DFT results

Crystal, Symmetry, System, Method, Calculated band gap [eV], experiment
La₂SrSnO₆, "R-3, #148", -, mTASK, 5.9, -
Sc4YN5, I4/m, -, HSE06, 1.0, -
Ca2Ge, Fm-3m, -, r2SCAN, 0.8, -
RhPtNiAl₃, "P3m1, #156", -, PBEsol+DMFT, 0.0, -
N, P63/mmc, at 1.5 GPa, DD-PBE0, 13.3, "N2 (Pa-3): optical gap = 8.5 eV (film, 6 K, VUV absorption)"
Zn₅S₂SeTe₂, "Cm, #8", (001)-plane biaxial strain: -1%, DD-r²SCANH+SOC, 2.2, -
AlBAs2, P-4m2, +1.6% uniaxial strain along [001], rMGGAC, 1.3, -
Pb2HfO4, P42/mbc, -, HSE06, 3.3, -
Ba₂MgAl₂O₆, "R-3m, #166", -, r²SCAN+D4, 3.4, -
delafossite RhPdO₂, -, uniaxial strain ε = -1% along [11-20], PBEsol, 0.0, "unstrained RhPdO2 (R-3m): band gap = 0 eV (metallic, no gap)"
SnAs₂Te₄, "R-3m, #166", -, HSEsol, 0.4, -
SnHfSiGeO₇, "P1, #1", uniaxial strain ε = -3.6% along [001], HSE06, 4.1, -
BaAgZnAs₂, "I-4m2, #119", at the lattice parameters of BaCuZnAs₂, r2SCAN, 0.0, -
Cd₂Pb₂S₃Te, "R3m, #160", -, HSE06, 1.4, -
InCu2Sn4, R-3m, on the lattice of AgCu2Sn4, PBEsol, 0.0, -
Al₄PAsSb₂, "R3m, #160", -, LDA, 0.5, -
yttrium orthoaluminate (YAlO₃), "Imma, #74", uniaxial strain ε = -2% along [100], DD-r²SCANH+SOC, 7.2, -
TiTaW₄, "Cmmm, #65", -, r2SCAN, 0.0, -
AuHg₂AlS₄, "I-42m, #121", -, SOGGA11-X, 2.8, -
Sn2Ge2Se3Te, Pm, +3% uniaxial strain along [010], r²SCAN+rVV10, 0.7, -
Rh₂CuAl, "P4/mmm, #123", -, HSEsol, 0.0, -
TaPtZn₂, "P4mm, #99", -, PBEsol, 0.0, -
LaYTa₂O₈, "P2, #3", -, DD-RSH-CAM+SOC, 6.9, -
LaRuP, "P4/nmm, #129", -, HSE06, 0.0, -